Simulation summary

NaLiO in C2/m | r²SCAN | volume 11.0 Å³ per atom
RbSnBr3 in R3c | r2SCAN+rVV10 | volume 36.8 Å³ per atom
Cl$_4$CrLi$_2$ in #12 | GGA-PBE | net magnetic moment μ 0.00 Bohr magnetons per atom
tetragonal YNbO4 in I41/a | GGA-PBE | computed minimum direct band gap 4.01 eV [expt.: YNbO4 (monoclinic fergusonite, C2/c): band gap 4.56 eV (powder, 300 K, diffuse reflectance)]
CoS2 in C2/m | GGA-PBEsol (remark: the magnetic order is undecided) | net magnetic moment μ 0.06 Bohr magnetons per atom [expt.: CoS2 (Pa-3): saturation moment per atom 0.28 μB (bulk, printed per Co atom)]
Fe$_4$HfZr in #216 | r²SCAN | highest magnetic moment on any atom 2.49 μB | J$_s$ 0.96 T | abs((N_↑ − N_↓)/(N_↑ + N_↓)) at E$_F$ 6 % | energy advantage of parallel spin alignment over the best alternative arrangement 162 meV per magnetic atom
Ba2CrTaO6 in Fm-3m | PET-OMat, harmonic (on a structure that the potential relaxed and DFT didn't) | lowest Γ-point optical phonon frequency from a machine-learned potential (negative if imaginary) 123 cm⁻¹ | ω$_{max}$(Γ) (MLIP, no LO-TO splitting) 763 cm⁻¹ | lowest phonon frequency at cell-doubling wavevectors from a machine-learning potential (negative if imaginary) 85 cm⁻¹ | largest imaginary phonon frequency from a machine-learning potential (given as negative, 0 if none) 0 cm⁻¹ | upper limit of the phonon spectrum predicted by an ML potential 773 cm⁻¹ | mean phonon frequency ⟨ω⟩ (MLIP) 305 cm⁻¹
MgZr2Br6 in P-3m1 | rev-vdW-DF2 | net magnetic moment μ 0.00 Bohr magnetons per atom